Calculated properties

Experiment gives Ge2N2O (phase not stated) a refractive index of 1.8 (film, GeO2 layer nitrided by long ammonia anneal). When Ge2N2O [Cmc21] (-2% uniaxial strain along [010]) is calculated with HSE06+BSE, the refractive index at 589 nm including excitonic effects is 2.112. We ran G0W0+BSE on GaAl3N4 [P-4m2] (+1% biaxial strain in the (100) plane) and found that its refractive index at 589 nm including excitonic effects is 2.251. When Ga3BN4 [P63mc] is calculated with HSE06+BSE, the refractive index at 589 nm including excitonic effects is 2.372. When orthorhombic ordered Mg₀.₇₅Zn₀.₂₅O [Pmmm] (-3% uniaxial strain along [010]) is calculated with HSE06+BSE, the refractive index at 589 nm including excitonic effects is 1.905. Experiment gives unstrained GaN (P63mc) a refractive index of 2.29 (300 K, infrared). When hexagonal GaN (+4.5% shear strain between [0001] and [1-100]) is calculated with HSE06+BSE, the refractive index at 589 nm including excitonic effects is 2.465. We ran HSE06+BSE on Ca2SiGe3O10 [P-1] and found that its refractive index at 589 nm including excitonic effects is 1.943. We ran HSE06+BSE on orthorhombic magnesium zinc oxide (Mg₂ZnO₃) [Immm] (+1.6% uniaxial strain along [001]) and found that its refractive index at 589 nm including excitonic effects is 1.958. We ran HSE06+BSE on tetragonal Ga₂S₂Se [I4₁md] and found that its refractive index at 589 nm including excitonic effects is 2.530. When LaScCu2O4 [P-3m1] (on the lattice of YScCu2O4) is calculated with HSE06+BSE, the refractive index at 589 nm including excitonic effects is 2.534. Experiment gives unstrained CaSiO3 (wollastonite, P-1) a refractive index of 1.627 (at 589 nm, mean over optical directions). When davemaoite (CaSiO₃) [Pm3̄m] (+2% uniaxial strain along [001]) is calculated with HSE06+BSE, the refractive index at 589 nm including excitonic effects is 1.969. We ran HSE06+BSE on orthorhombic AlB₄N₅ [Imm2] (+2% biaxial strain in the (001) plane) and found that its refractive index at 589 nm including excitonic effects is 2.165. When rhombohedral Cd₂YPO₆ [R3̄] is calculated with G0W0+BSE, the refractive index at 589 nm including excitonic effects is 2.094. When orthorhombic magnesium zinc tin oxide (MgZnSnO₄) [Imma] is calculated with HSE06+BSE, the refractive index at 589 nm including excitonic effects is 1.980. In the lab, ZnS (sphalerite, F-43m) shows a refractive index of 2.35 (at 589 nm). We ran HSE06+BSE on 4H-ZnS and found that its refractive index at 589 nm including excitonic effects is 2.615. When trigonal strontium magnesium sulfide (SrMg₂S₃) [P3̄m1] is calculated with HSE06+BSE, the refractive index at 589 nm including excitonic effects is 2.469. We ran HSE06+BSE on tetragonal potassium lithium cadmium sulfide (KLiCdS₂) [I4̄m2] and found that its refractive index at 589 nm including excitonic effects is 2.414. We ran HSE06+BSE on B5N4As [I-4] (on the lattice of B5N4P) and found that its refractive index at 589 nm including excitonic effects is 2.418. We ran G0W0+BSE on orthorhombic ordered HfSn₀.₅Ge₀.₅O₄ [C222] and found that its refractive index at 589 nm including excitonic effects is 2.052. We ran HSE06+BSE on tetragonal ordered Mg₀.₄Zn₀.₆O [I4/mmm] (+3% biaxial strain in the (001) plane, other dimensions held) and found that its refractive index at 589 nm including excitonic effects is 2.075. When La2Zr2O7 [C2/m] is calculated with HSE06+BSE, the refractive index at 589 nm including excitonic effects is 1.992. We ran HSE06+BSE on AlB3N4 [Pm] (-1.5% uniaxial strain along [001]) and found that its refractive index at 589 nm including excitonic effects is 2.344. We ran HSE06+BSE on Rb2CaCl2I2 [I4/mmm] and found that its refractive index at 589 nm including excitonic effects is 1.923. Experiment gives GeO (amorphous) a refractive index of 1.78. When GeO [P213] is calculated with HSE06+BSE, the refractive index at 589 nm including excitonic effects is 2.777. In the lab, GaAl2N3 (alloy, P63mc) shows a refractive index of 2.174 (film, in the basal plane, prism coupling at 632.8 nm). When GaAl2N3 [I4/mmm] (-2.4% biaxial strain in the (001) plane) is calculated with HSE06+BSE, the refractive index at 589 nm including excitonic effects is 2.335. When monoclinic Rb₂Zn₂OSe₂ [C2/m] (+2% uniaxial strain along [100]) is calculated with HSE06+BSE, the refractive index at 589 nm including excitonic effects is 2.463. We ran HSE06+BSE on orthorhombic magnesium indium oxide (MgIn₂O₄) [Cmcm] and found that its refractive index at 589 nm including excitonic effects is 2.181. When monoclinic Sr₂ZnO₂I₂ [C2/m] is calculated with HSE06+BSE, the refractive index at 589 nm including excitonic effects is 2.239. We ran HSE06+BSE on YScGe2O7 [C2] (-0.8% biaxial strain in the (001) plane) and found that its refractive index at 589 nm including excitonic effects is 1.938. We ran HSE06+BSE on trigonal SrPbCd₂O₂S₂ [P3m1] and found that its refractive index at 589 nm including excitonic effects is 2.753. We ran HSE06+BSE on rhombohedral potassium thallium iodide (KTlI₂) [R3m] and found that its refractive index at 589 nm including excitonic effects is 2.315. We ran HSE06+BSE on rhombohedral magnesium scandium tin oxide (MgSc₂SnO₆) [R3] and found that its refractive index at 589 nm including excitonic effects is 2.107. When rhombohedral Lu₂BiSbO₆ [R3] is calculated with HSE06+BSE, the refractive index at 589 nm including excitonic effects is 2.399.